Task: estimate the MEAM (force field) result for CoFe2Ni (P4/mmm) (ε_[100] = -0.75%, uniaxial).
Answer: E_strained − E_unstrained 0.063 meV atom⁻¹ and σ (uniaxial, tension positive) -0.234 GPa

Task: estimate the DFT-LDA result for CuHfN2 (P3m1) (-4.5% uniaxial strain along [0001]) (remark: doubtful).
Answer: σ (uniaxial, tension positive) -13.88 GPa

Task: estimate the DFT (PBE) result for As7Dy2Ni12 (P-6).
Answer: formation enthalpy -0.5 eV atom⁻¹

Experiment gives Eu2InPd2 (C2/c) a = 10.357 Å (X-ray diffraction, on the paper's own axes).
Task: estimate the PBE+U result for Eu2InPd2 (C2/c).
Answer: a-axis lattice constant 10.44 angstrom, lattice parameter b 6.018 angstrom, unit-cell parameter c 8.394 angstrom and conventional unit-cell parameter β 104.2 °